Simulation summary

When a Sb substitutional on Hf (Sb_Hf) in hexagonal dihafnium sulfide (Hf₂S) (P6₃/mmc) (sublattice concentration 1/16) is calculated with PBEsol, the electronic DOS in a window of about ±0.4 eV centered on the Fermi energy is 0.508 states/eV per atom. When a Rh substitutional on Cd (Rh_Cd) in tetragonal CdCu₂GeTe₄ (I4̄2m) (sublattice concentration 1/4) is calculated with PBEsol, the substitutional energy is 0.9 eV. We ran HSE06 on a (101)-oriented alpha-cristobalite germanium oxide surface (P4₁2₁2) (4.1 Å slab) and found that its ionisation energy is 9.5 eV. We ran SevenNet-l3i5 (machine-learned potential) on tetragonal Bi₃La (I4/mmm) and found that its formation energy from the elements is -0.5 eV per atom. When a neutral Zr vacancy (V_Zr) (site 1 of 3) in rhombohedral TiZr₆C₇ (R3̄m) (42-atom simulation cell) is calculated with r2SCAN, the electronic DOS in a window of about ±0.4 eV centered on the Fermi energy is 0.257 states/eV per atom. When monoclinic Ni₃TlO₆ (C2/m) is calculated with r2SCAN+rVV10, the electronic DOS in a window of about ±0.2 eV centered on the Fermi energy is 0.728 states/eV per atom. We ran PBEsol on Sc2HfNbGe2 (P-4m2) and found that its theoretical energy band gap is 0.0 eV. We ran HSE06+D3(BJ) on monoclinic BiSbSeTe₂ (Cm) and found that its theoretical min. direct gap is 0.470 eV and its hole effective mass (harmonic mean over directions) is 0.151 m_e. When InAl2NP2 (Imm2) is calculated with HSE12s, the theoretical min. direct gap is 1.768 eV. We ran MVS on a (001)-oriented orthorhombic Ti₃Ge surface (Cmcm) (9.1 Å slab) and found that its theoretical energy band gap is 0.0 eV. We ran r2SCAN+rVV10+SOC on a (001)-oriented orthorhombic AuLaS₂ surface (Pmma) (11.5 Å slab) and found that its ionisation energy is 4.6 eV. When a Pd substitutional on Ni (Pd_Ni) (site 2 of 2) in trigonal CuNi₂Co₇ (P3m1) (x_Pd = 25%) is calculated with MVS, the electronic DOS in a window of about ±0.4 eV centered on the Fermi energy is 0.834 states/eV per atom, the electron spin polarization in an energy window around EF is -69.19 %, the total magnetic moment per cell is 27.61 Bohr magnetons and the maximum local spin moment is 1.907 Bohr magnetons. We ran HSE06 on a (100)-oriented orthorhombic Ni₂RhNb surface (Pmmn) (8.5 Å slab) and found that its theoretical energy band gap is 0.0 eV. We ran PBEsol on a (110)-oriented monoclinic AuSbTe surface (C2/c) (4.2 Å slab) and found that its surface energy is 0.2 J/m². We ran PBEsol on monoclinic Sn₂SiGe₅C₂ (Cm) and found that its formation energy from the elements is 0.5 eV per atom. When a (100)-oriented tetragonal Ti₂CoGe₂ surface (P4/mbm) (6.1 Å slab) is calculated with LDA (remark: doubtful: it includes the strain energy of another functional's geometry), the surface energy is 2.1 J/m². When LaAuSi (Cmcm) is calculated with r2SCAN, the K0 is 95 GPa. When HgB2SnO6 (R-3) is calculated with TPSS, the theoretical energy band gap is 1.9 eV. When a (112̄0)-oriented 2H-CuYO₂ surface (P6₃/mmc) (7.0 Å slab) is calculated with HSE06, the theoretical min. direct gap is 3.441 eV. When a P substitutional on Ru (P_Ru) in rutile ruthenium oxide (sublattice concentration 1/8) is calculated with LDA, the electronic DOS in a window of about ±0.4 eV centered on the Fermi energy is 0.645 states/eV per atom. We ran r2SCAN on a Pt substitutional on Cu (Pt_Cu) (site 2 of 2) in orthorhombic copper selenophosphate (Cu₃PSe₄) (Pmn2₁) (sublattice concentration 1/12) and found that its theoretical largest gap near EF is 0.296 eV and its theoretical highest occupied to lowest unoccupied eigenvalue gap is 0.000 eV. Measurements on undoped Cu3PSe4 (Pmn21) find a band gap of 1.4 eV (powder, 295 K, diffuse reflectance). We ran r2SCAN on tetragonal Ag₈Rh (I4/mmm) and found that its electronic DOS in a window of about ±0.4 eV centered on the Fermi energy is 0.432 states/eV per atom. When the (100) surface of TiVAs (P4/nmm) (10.6 Å film) is calculated with r2SCAN, the surface energy is 2.1 J/m². We ran PBEsol+DMFT on a (0001)-oriented hexagonal NiPd₃ surface (P6₃/mmc) (8.8 Å slab) and found that its largest long-lived d-shell local moment in the paramagnetic state is 0.931 Bohr magnetons and its max. d-shell μ_inst is 1.047 Bohr magnetons. When a neutral Mo vacancy (V_Mo) (next to 8 W) in tetragonal Mo₅W₂ (I4/mmm) (35-atom host supercell, Mo-rich regime) is calculated with PET-MAD-S 1.6 (machine-learned potential), the formation energy E_f is 3.4 eV. When the (001) surface of monoclinic calcium metavanadate (CaV₂O₆) (C2/c) (11.1 Å slab) is calculated with PBEsol, the ionisation energy is 6.8 eV. When a neutral Ni vacancy (V_Ni) (next to 4 Co and 8 Ni) in tetragonal Ni₆CoSb (P4/mmm) (32-atom simulation cell) is calculated with r2SCAN, the electronic DOS in a window of about ±0.4 eV centered on the Fermi energy is 0.887 states/eV per atom, the electron spin polarization in an energy window around EF is -59.54 %, the total magnetic moment per cell is 18.67 Bohr magnetons and the maximum local spin moment is 2.099 Bohr magnetons. When orthorhombic Pb₄S₃Se (Cmmm) is calculated with DD-r2SCANH, the theoretical largest gap near EF is 0.865 eV and the theoretical highest occupied to lowest unoccupied eigenvalue gap is 0.865 eV. When the (11-20) surface of La2RhAs2 (P63/mmc) (6.4 Å film) is calculated with r2SCAN+rVV10, the work function is 3.6 eV. When a neutral Pt vacancy (V_Pt) (next to 4 Sb and 2 Sn) in monoclinic SnPt₂Sb₃ (Pm) (24-atom simulation cell) is calculated with r2SCAN, the electronic DOS in a window of about ±0.4 eV centered on the Fermi energy is 0.336 states/eV per atom. We ran PBEsol on rhombohedral Al₄Ag₃CuO₈ (R3̄m) and found that its c33 is 514.8 GPa, its c44 is 25.12 GPa, its Γ-point frequency of the computational cell's topmost phonon branch is 708.5 cm-1, its enthalpy of mixing ΔH_mix from the R3̄m end members CuAlO₂ and AgAlO₂ is 10.60 meV per atom and its Voigt-Reuss-Hill Poisson ratio ν_VRH is 0.324. We ran r2SCAN+rVV10 on Ti3Pt2NiGe3 (Imm2) and found that its theoretical energy band gap is 0.8 eV.